DFT results

Crystal & Space group & System & experiment & Theory & Remark & Result \\
\hline
Cs$_2$TiWN$_4$ & I$\bar{4}$, #82 & - & - & PBEsol0+SOC & - & computed minimum direct band gap 3.237 eV \\
C3H3N7S3 & P-1 & - & - & HSE12s & doubtful & harmonic mean of the directional hole effective masses 6.978 mₑ \\
V$_3$Mn$_5$Co$_3$Zn & P3m1, #156 & - & - & SevenNet-l3i5 (machine-learned potential) & - & elastic stiffness coefficient c$_{44}$ 55.16 GPa; ν (Hill average) 0.339; polycrystalline longitudinal sound velocity 6.025 km/s; transverse sound velocity v$_t$ of the polycrystalline aggregate 2.973 km/s; θ$_D$ from the mean sound velocity 437.1 K \\
CrB-type VB & Cmcm, #63 & - & volume = 9.16 Å³/atom (295 K, diffraction) & DFT-PBEsol & - & mean atomic volume 9 Å3/atom \\
C$_{10}$H$_6$Se$_2$ & P$\bar{1}$, #2 & - & volume = 12.25 Å³/atom (298 K, diffraction) & HSE06+D3 & - & mean atomic volume 12 Å3/atom \\
CaNi4In2Sn & R-3m & - & - & PET-OMat-S (machine-learned potential) & - & bulk modulus B 64 GPa \\
Co$_3$Pt$_4$Cu$_5$ & P3m1, #156 & +1.5% [11$\bar{2}$0] uniaxial strain, lateral dimensions fixed & - & DFT-r2SCAN & - & density of electronic states g(E) within roughly 0.4 eV on either side of the Fermi level 0.665 states/eV per atom; spin polarization P close to the Fermi level -30.90 %; largest local spin magnetic moment μ$_{spin}$ 2.111 Bohr magnetons; strain energy 3.217 meV/atom; uniaxial stress σ (positive in tension) 4.997 GPa \\
Fe5GaIn2 & P4/mmm & at 15 GPa & - & GAM & - & density of electronic states g(E) within roughly 0.4 eV on either side of the Fermi level 0.836 states/eV per atom; spin polarization P close to the Fermi level -61.28 %; largest local spin magnetic moment μ$_{spin}$ 2.900 Bohr magnetons \\
ordered NaCdGe$_{0.5}$Sn$_{0.5}$ & P$\bar{6}$m2, #187 & - & - & PBEsol+SOC & - & density of electronic states g(E) within roughly 0.2 eV on either side of the Fermi level 0.322 states/eV per atom \\
LiO & F$\bar{4}$3m, #216 & - & Li2O2 (P63/mmc): formation enthalpy = -634.3 kJ/mol (298.15 K) & RPA@r2SCAN & - & ΔH$_f$ -1.0 eV per atom \\
TiMnSe$_4$ & C2/m, #12 & - & - & rVV10 & - & ΔH$_f$ -0.7 eV per atom \\
ICl$_3$ & P$\bar{1}$, #2 & 1 GPa & ICl3 (P-1) at ambient pressure: volume = 30.47 Å³/atom (diffraction) & rev-vdW-DF2 & - & mean atomic volume 28 Å3/atom \\
wurtzite AlN & P63mc & +4.5% shear strain between [1-100] and [11-20] & - & MS2 & - & electron effective mass 0.30 mₑ \\
Cr$_2$OTeCl$_2$ & Pmmn, #59 & 1 GPa & - & DFT-PBEsol & - & density of electronic states g(E) within roughly 0.4 eV on either side of the Fermi level 0.476 states/eV per atom; spin polarization P close to the Fermi level 89.48 %; largest local spin magnetic moment μ$_{spin}$ 3.824 Bohr magnetons \\
Pd$_2$Si$_3$ & P6$_3$/mmc, #194 & - & - & DFT-PBEsol & - & ΔH$_f$ -0.4 eV per atom \\
CoAu$_2$In & Pmmm, #47 & - & - & DFT-PBEsol & - & density of electronic states g(E) within roughly 0.4 eV on either side of the Fermi level 0.825 states/eV per atom; largest local spin magnetic moment μ$_{spin}$ 0.599 Bohr magnetons; E$_{MCA}$ (positive: easy axis, negative: easy plane) -0.011 meV/atom; K$_u$ -0.107 MJ/m³; orbital magnetic moment of the most magnetic element 0.040 Bohr magnetons; isotropic shear modulus μ (Hill approximation) 46.37 GPa \\
Zn$_2$InBi$_2$ & I4/mmm, #139 & in the unit cell of Zn$_2$InSb$_2$ & - & r2SCAN-L & - & computed band gap 0.0 eV \\
Sr$_2$FeWO$_6$ & Fm$\bar{3}$m, #225 & non-spin-polarized & Sr2FeWO6 (P21/c): volume = 12.57 Å³/atom (diffraction) & LDA+U & - & mean atomic volume 11 Å3/atom \\
Sc4Ir2Tl & R-3m & - & - & N12 & - & density of electronic states g(E) within roughly 0.2 eV on either side of the Fermi level 0.621 states/eV per atom \\
Fe$_8$GaC$_4$ & I4/m, #87 & in the unit cell of Fe$_8$GaN$_4$ & - & DFT-HSE06 & - & largest local spin magnetic moment μ$_{spin}$ 2.266 Bohr magnetons \\
CdH$_{12}$TeO$_9$ & R3, #146 & 4.5 GPa & - & DFT-HSE06 & - & relative volume variation -11.29 % \\
Al2TeSe & P3m1 & - & - & r2SCAN+rVV10 & - & computed band gap 1.3 eV \\
ordered BaCuP$_{0.5}$As$_{0.5}$ & P$\bar{6}$m2, #187 & (10$\bar{1}$0) plane strained biaxially by -3% & - & DFT-r2SCAN & - & mean atomic volume 23 Å3/atom \\
beta-TeO$_2$ & Pbca, #61 & uniaxial strain ∥ [001]: -0.8% & - & r2SCAN+D3(BJ) & - & electron effective mass 0.52 mₑ \\